Calculated properties

In2Ga6Se5S3 (space group #156) by r²SCAN+D3(BJ) → effective mass of electrons 0.17 m_0
GaAlNAs (space group #187) by SevenNet-0 (machine-learned potential) (remark: doubtful: it relaxed to a cell whose proportions differ from the given one's by over 8%) → lowest ω_opt(Γ) (< 0 if imaginary) -264.5 cm^-1
PdNiGeSi (space group #6), -3% uniaxial strain along [100] by r2SCAN meta-GGA → lattice parameter a 5.310 angstrom, b lattice parameter 3.493 angstrom, lattice constant c 12.03 angstrom, theoretical density 7.911 g/cc, mean distance to the closest neighbouring atom 2.359 angstrom, minimum distance from Pd to its nearest neighbors 2.376 angstrom
HfW2VO8 (space group P2/m) by GGA-PBEsol → net spin moment 0.4 μB per atom
Li2SrGeS4 (space group #121), -1.6% biaxial strain in the (001) plane by DFT-LDA → calculated band gap 1.9 eV [measured: unstrained Li2SrGeS4 (I-42m): band gap = 3.75 eV (powder, optical absorption edge)]
InGaTe2 (space group #23) by GGA-PBEsol (remark: doubtful: it includes the strain energy of another functional's geometry) → formation energy per atom -0.2 eV atom⁻¹
Sr2TiPbO6 (space group #123) by DFT-LDA → calculated band gap 0.2 eV
PtPdNi2 (space group #139) by SevenNet-0 (machine-learned potential) → B0 210 GPa
Ti5CoSb2 (space group #140), -1.5% biaxial strain in the (100) plane by PET-OMAD-S (machine-learned potential) → cell volume per atom 16 Å³/atom
polar orthorhombic ZrO2 by HSE06 hybrid DFT → calculated band gap 5.6 eV [measured: ZrO2 (phase not stated): band gap = 5.8 eV (indirect)]
gray As by PET-OMAD-S (machine-learned potential) → cell volume per atom 21 Å³/atom [measured: volume = 21.53 Å³/atom (diffraction)]
PbSnBi2 (space group #156), -0.75% biaxial strain in the (0001) plane by GGA-PBE → lattice parameter a 5.023 angstrom, lattice constant c 7.024 angstrom, theoretical density 8.050 g/cc, mean distance to the closest neighbouring atom 3.152 angstrom, minimum distance from Sn to its nearest neighbors 3.149 angstrom, d_max from Sn to its first coordination shell 3.695 angstrom